Simulation summary

Q: What does B3LYP give for monoclinic Hf3SiO8 [P2/m]?
A: The calculated smallest direct gap is 4.897 eV.

Q: What does PBEsol give for monoclinic AlGaSe3 [C2/m]?
A: The density is 4.928 g/cm³, the mean distance to the nearest neighbour is 2.428 Å, the lattice constant a is 16.40 Å, the lattice constant b is 3.818 Å, the lattice constant c is 7.359 Å and the β of the conventional cell is 102.7 °.

Task: estimate the vdW-DF-C09 result for tetragonal ZnGe4S5 [I4/mmm].
Answer: volume 19.1 Å³/atom

Task: estimate the PBE result for orthorhombic Cr3AlB4 [Pmmm].
Answer: volume 8.7 Å³/atom
In experiments on it, the volume is 8.83 Å³/atom (diffraction).

Q: What does PET-OMat-S (machine-learned potential) give for Au2AgSn [P-6m2] (remark: without LO-TO splitting)?
A: The highest zone-center phonon is 155 cm-1.

Task: estimate the LAK result for Cs2AgSbI6 [P4/mmm] (+3.6% biaxial strain in the (100) plane).
Answer: volume 48.7 Å³/atom

Q: What does r2SCAN give for AlBAs2 [I212121] (-1% uniaxial strain along [001])?
A: The volume is 17.9 Å³/atom.

Task: estimate the LDA result for monoclinic SnPbBr4 [P2/m].
Answer: calculated smallest direct gap 1.952 eV

Task: estimate the PET-OMat-S+D3(BJ) (machine-learned potential) result for orthorhombic ordered Sc0.8In0.2N [Immm] (ε_biax = +1.5% in the (100) plane, all other strains zero).
Answer: energy relative to the unstrained cell 7.585 meV/atom and mean in-plane stress, positive in tension 6.830 GPa

Task: estimate the PBEsol result for cubic Li3Hg [Fm-3m] (under biaxial strain of +0.8% in the (110) plane).
Answer: volume 17.2 Å³/atom
Measurements on unstrained Li3Hg (Fm-3m) find a volume of 17.65 Å³/atom (diffraction).

Q: What does PBEsol give for rhombohedral PtNiSi4 [R-3m]?
A: The volume is 14.6 Å³/atom.

Q: What does PW91 give for rhombohedral ordered Cd0.6Zn0.4O [R-3m] (ε = +2% along [0001], all other strain components zero) (remark: doubtful)?
A: The density of states within about 0.2 eV of the Fermi level is 0.024 states/eV per atom.